With DFT-r2SCAN, we obtain for Sn4Au3As (space group Cmmm) a DOS at EF with SOC of 0.42 per eV per atom.
With DFT-r2SCAN, we obtain for Hf2C (space group R-3m) a width of the photon-energy range with hyperbolic dispersion of 0.00 eV and an interband ε2 averaged over 800–2500 nm of 23.
Calculations on the 99Ru Mössbauer spectrum of Mg6RuGa2 (space group P-62m) with DFT-r2SCAN yield a Ru Mössbauer isomer shift with respect to ruthenium metal of -0.37 mm/s, a Ru quadrupole coupling constant of 0.14 mm/s, an EFG tensor eigenvalue Vzz for Ru of 1.80 ×10²¹ V/m² and an asymmetry parameter of the electric field gradient at Ru of 0.00.
With DFT-r2SCAN, we obtain for Sn4ZnV (space group P4/mcc) a tin 5p occupation number per atom of 2.6 and a DOS-weighted average of E − EF over occupied Sn 5p states of -3.27 eV.
Calculations on ZnCuRhMg (space group F-43m) with DFT-r2SCAN yield a bare plasma frequency ωpl of 6.75 eV, a Fermi-surface rms average of vF of 7.96 ×10⁵ m/s and a ρ0λ product of 9.11 ×10⁻¹⁶ Ω m².
Calculations on Ti4GaSi (space group P4/mcc) with DFT-r2SCAN yield an interband ε2 averaged over 800–2500 nm of 33.
Calculations on B2S3 (space group R-3c) with r2SCAN+rVV10 yield an in-plane electron effective mass m*ab of 0.28 mₑ and an electron effective mass along the c axis of 2.4 mₑ.
With r2SCAN+rVV10, we obtain for SnBa2SbSe5 (space group Cmc21) a calculated band gap with SOC of 0.00 eV.
With r2SCAN+rVV10, we obtain for Ba3TaP3O (space group Pnma) a Ta–O nearest-neighbor distance of 1.87 Å, a Ta–P nearest-neighbor distance of 2.38 Å and a Ba–O nearest-neighbor distance of 2.62 Å.
Calculations on AuMnCs2Br6 (space group I4/mmm) with r2SCAN+U+rVV10 yield an electron effective mass m* of 0.54 mₑ.
With r2SCAN+U, we obtain for VYb2GdO6 (space group C2/m) a local magnetic moment on Gd of 6.81 μB, a local magnetic moment on Yb of -0.53 μB and a local magnetic moment on V of 0.89 μB.
Calculations on Au2PdMn (space group I-4m2) with DFT-r2SCAN yield a volume per atom of 16.2 Å3/atom.
Calculations on Mn6OF11 (space group Amm2) with DFT-HSE06 yield a calculated spin-resolved band gap (one channel) of 4.89 eV.
Calculations on C10H18AgN3O6 (space group P-1) with r2SCAN+rVV10 yield an elastic shear modulus of 7.1 GPa, a Young modulus of 18.8 GPa, a transverse contraction ratio of 0.33, a mass per unit volume of 1.93 g/cm³, an incompressibility K of 16.0 GPa and a universal anisotropy index A^U of 3.6.
Calculations on C14H12BBrF4O2 (space group P-1) with r2SCAN+rVV10 yield a carbon 2p occupation number per atom of 2.8, a carbon 2p band centre (filled states only, valence band top at zero) of -4.07 eV, a hydrogen 1s occupation number per atom of 0.7, a hydrogen 1s band centre (filled states only, valence band top at zero) of -4.81 eV, a boron 2p occupation number per atom of 0.8 and a boron 2p band centre (filled states only, valence band top at zero) of -5.53 eV.
Calculations on NpO2Br2 (space group I4/mmm) with r2SCAN+rVV10 yield an average partial charge on neptunium by Bader partitioning of 2.66 e, an average partial charge on oxygen by Bader partitioning of -0.97 e and an average partial charge on bromine by Bader partitioning of -0.36 e.
With DFT-r2SCAN, we obtain for ordered Zr0.25Ti0.75Au (space group P4mm) an EFG tensor eigenvalue Vzz for Zr of 4.02 ×10²¹ V/m², an asymmetry parameter of the electric field gradient at Zr of 0.00, an absolute value of the nuclear quadrupole coupling constant of zirconium of 17.1 MHz and a highest ν_NQR(Zr) of 5.13 MHz.
With r2SCAN+rVV10, we obtain for C6H8N2O2 (space group P21/c) a carbon 2p occupation number per atom of 2.7, a carbon 2p band centre (filled states only, valence band top at zero) of -5.66 eV, a hydrogen 1s occupation number per atom of 0.6, a hydrogen 1s band centre (filled states only, valence band top at zero) of -5.76 eV, an oxygen 2p occupation number per atom of 4.5 and an oxygen 2p band centre (filled states only, valence band top at zero) of -3.00 eV.
With DFT-r2SCAN, we obtain for Cr2K2O7 (space group P-1) a potassium 3p occupation number per atom of 6.0, a potassium 3p band centre (filled states only, valence band top at zero) of -10.54 eV, a chromium 3d occupation number per atom of 3.9, a chromium 3d band centre (filled states only, valence band top at zero) of -3.40 eV, an oxygen 2p occupation number per atom of 4.7 and an oxygen 2p band centre (filled states only, valence band top at zero) of -1.89 eV.
With DFT-r2SCAN, we obtain for Pt6MoTa (space group Pmm2) an average volume of tantalum atoms by Bader partitioning of 11.7 Å^3, an average volume of molybdenum atoms by Bader partitioning of 12.2 Å^3 and an average volume of platinum atoms by Bader partitioning of 16.5 Å^3.
Calculations on MnEu2H6 (space group Fm-3m) with DFT-r2SCAN yield a VB1–VB2 splitting in the spin channel of the VBM of 0.00 eV.
With DFT-HSE06, we obtain for TlPbBr2Cl (space group Cmcm) a calculated bandgap of 3.41 eV.
Calculations on Au2RbCs3H6 (space group P-3m1) with r2SCAN+rVV10 yield an energy above the convex hull of 49 meV per atom, an atomization energy per atom of 2.32 eV per atom, a mass per unit volume of 5.04 g/cm³ and a formation energy with SOC of -0.264 eV per atom.
With DFT-r2SCAN, we obtain for CuYCaSi3 (space group Fmmm) a bare Drude plasma energy of 3.16 eV, a minimum unscreened ħω_p over polarizations of 2.47 eV, a lowest plasmon energy of 14.88 eV, a percentage of solar radiation absorbed by an opaque slab of 54 %, a luminous transmittance of a 10 nm thick film of 23 % and a width of the photon-energy range with hyperbolic dispersion of 0.00 eV.
With r2SCAN+rVV10, we obtain for Bi2ScBa2 (space group Ibam) an enthalpy of formation of -1.01 eV per atom.
Calculations on InIr3B2 (space group Pmma) with DFT-r2SCAN yield an enthalpy of formation of -0.22 eV per atom.
Calculations on Sn2ZnPt2NiLa3 (space group Amm2) with DFT-r2SCAN yield a platinum 5d occupation number per atom of 8.9, a DOS-weighted average of E − EF over occupied Pt 5d states of -3.36 eV, a zinc 3d occupation number per atom of 10, a DOS-weighted average of E − EF over occupied Zn 3d states of -6.97 eV, a tin 5s occupation number per atom of 1.4 and a DOS-weighted average of E − EF over occupied Sn 5s states of -7.45 eV.
With DFT-r2SCAN, we obtain for Fe3ScB4 (space group Cmcm) a nearest-neighbour spacing d(B–B) of 1.91 Å, a Fe–B nearest-neighbor distance of 2.05 Å and a Sc–B nearest-neighbor distance of 2.47 Å.
With DFT-r2SCAN, we obtain for Rh5Ca2B4 (space group Fmmm) a volume per atom of 13.6 Å3/atom. Experimentally, it has a volume of 13.54 Å³/atom (diffraction).
With DFT-r2SCAN, we obtain for RhZrHf (space group P4/mmm) an interband ε2 averaged over 800–2500 nm of 36.
With DFT-r2SCAN, we obtain for OsSr2H6 (space group Fm-3m) a volume per atom of 12.3 Å3/atom.
With DFT-r2SCAN, we obtain for Hf2Co6B (space group P4/mmm) a volume per atom of 11.8 Å3/atom.